MACE-MPA-0 (machine-learned potential) gives a sheet of Mo4S6TeSe an E_mix (reference: Mo2S3Se and Mo2S3Te sheets of the same type) of 0.371 meV atom⁻¹.

r²SCAN+D3(BJ) predicts that an isolated sheet of hexagonal GaS (space group P6_3mc) (layer count 2) (remark: doubtful) has a hole conductivity effective mass (directional harmonic mean) of 4.416 m_0.

LDA predicts that the Sb_Te defect (site 3 of 3) in monoclinic Te5Se (space group P2) (site fraction 1/20) (remark: doubtful: it includes the strain energy of another functional's geometry) has an energy of substitution of -0.01 eV.

PBEsol gives a neutral Mo-on-Se antisite (4-fold site) in Mo4GaSe8 (space group F-43m) (26-atom cell, from the pure elements) a defect formation energy of 3.96 eV.

LDA gives tetragonal CoAuPb4(100) surface (space group I422) (13.8 Å slab) a surface energy σ of 0.45 J m⁻².

HSE06@PBE gives monoclinic HfZrSe4(010) surface (space group P2_1/m) (4.0 Å slab) a calculated band gap of 2.69 eV.

PET-OMat-S (machine-learned potential) predicts that Cr2Te3 (space group R-3) has a K_0 of 34 GPa.

r2SCAN gives the Sn_Ga defect (site 2 of 2) in rhombohedral ScInGa2O6 (space group R3) (25% Sn substitution) (remark: doubtful) a total spin magnetic moment of the cell of 0.080 μ_B and a maximum spin magnetic moment on a single atom of 0.024 μ_B.

PBEsol predicts that monoclinic YScTa2O8 (space group P2) (remark: doubtful) has a conduction-band effective mass of 1.73 m_0.

PBEsol predicts that the (001) surface plane of stishovite (SiO2) (space group P4_2/mnm) (12.1 Å slab) has a surface energy σ of 2.90 J m⁻². In the lab, SiO2 (amorphous) shows a mean surface energy of 0.259 J/m² (296 K, surface enthalpy, dried precipitated silica gel, heat of solution calorimetry).

PBEsol predicts that orthorhombic TiW(100) surface (space group Cmmm) (6.3 Å slab) has a work function Φ of 3.90 eV.

HSE06@PBE gives ferroelectric NaNO2(100) surface (5.3 Å slab) a calculated band gap of 4.25 eV. As measured, bulk NaNO2 (Imm2) has an optical gap of 3.14 eV (single crystal, 298 K, approximate, optical absorption edge).

PBEsol predicts that orthorhombic Pb6CdHgSe2Te6 (space group Imm2) has a density of 8.128 g cm⁻³, a mean nearest-neighbour (NN) spacing of 2.905 Å, a lattice parameter a of 9.039 Å, a lattice parameter b of 12.17 Å, a lattice constant c of 9.214 Å and an average bond length from Hg to its 4 closest atoms of 2.898 Å.

PBEsol gives NiAs-type SnCu(10-10) surface (space group P6_3/mmc) (14.2 Å slab) (remark: doubtful) a DOS near E_F (about ±0.2 eV) of 0.366 states/eV per atom.

PBEsol predicts that trigonal TaWN2(11-20) surface (space group P3m1) (4.5 Å slab) has a vertical distance between the film's topmost and bottommost nuclei of 3.323 Å.

PBE gives the neutral V_Ga defect (site 3 of 3) in trigonal GaAlN2 (space group P3m1) (periodic cell with 48 atoms) (remark: doubtful) a total spin magnetic moment of the cell of 1 μ_B.

PBE predicts that monoclinic Sn2TiSiO8 (space group Pm) has a density of 5.572 g cm⁻³, a mean nearest-neighbour (NN) spacing of 1.930 Å, a lattice parameter a of 4.612 Å, a lattice parameter b of 3.050 Å, a lattice constant c of 9.352 Å and a β (conventional cell) of 90.87 °.

SevenNet-0+D3(BJ) (machine-learned potential) gives baddeleyite-type NbNO (space group P2_1/c) an atomic volume of 10.9 Å^3/atom. Measurements on NbNO (P21/c) find a volume of 10.65 Å³/atom (diffraction).

PBE gives orthorhombic W3MoSi8(010) surface (space group Immm) (11.8 Å slab) a DOS near E_F (about ±0.2 eV) of 0.483 states/eV per atom.

PBE gives monoclinic Ga2Al3(010) surface (space group C2/m) (8.8 Å slab) a mean nearest-neighbour (NN) spacing of 2.777 Å, a vertical distance between the film's topmost and bottommost nuclei of 7.273 Å and a minimum nearest-neighbour distance of 2.727 Å.

PBE predicts that tetragonal Ce2SnSiO8 (space group I-4m2) has an atomic volume of 14.3 Å^3/atom.

WC gives hcp Gd(0001) surface (space group P6_3/mmc) (8.7 Å slab) (remark: doubtful: it includes the strain energy of another functional's geometry) a surface energy σ of 0.97 J m⁻².

rev-vdW-DF2 gives a (11-20)-oriented film of NiAl (~8 Å thick ({110} of the parent cubic lattice), outermost Al replaced by Ga) a work function Φ of 4.67 eV.

optB86b-vdW predicts that Cu2Sb-type MnAlGe(100) surface (space group P4/nmm) (7.7 Å slab) has a net magnetization of 0.76 Bohr magnetons per atom.

PBE predicts that monoclinic RuCoNi(100) surface (space group P2_1/m) (8.7 Å slab) has a work function Φ of 4.72 eV.

PBEsol gives monoclinic Ti2SiGe(010) surface (space group C2/m) (5.4 Å slab) a work function Φ of 4.12 eV.

r2SCAN predicts that orthorhombic MoGeSi(001) surface (space group Cmcm) (11.6 Å slab) has a DOS near E_F (about ±0.2 eV) of 0.488 states/eV per atom.

PBEsol predicts that the neutral V_Al defect (site 2 of 2) in trigonal Sc3InAl2N6 (space group P3m1) (48-atom cell, chemical potentials of the pure elements) has a defect formation energy of 7.35 eV.

PBEsol predicts that the neutral V_Mg defect in antifluorite Mg2Ge (space group Fm-3m) (periodic cell with 24 atoms) has an average nearest-neighbor outward relaxation at the defect site of 0.033 Å and a maximum atomic displacement in the host lattice of 0.125 Å.

HSE06@PBE gives rhombohedral K4ZnP2(11-20) surface (space group R-3m) (5.7 Å slab) a calculated band gap of 1.12 eV.

HSE06 gives the (11-20) surface of Y2ScGaN4 (space group R3m) (6.6 Å film) a calculated band gap of 2.05 eV.

PBEsol gives the (100) surface of Sr2MgB2S6 (space group C2/m) (9.7 Å film) an ionisation energy of 4.44 eV.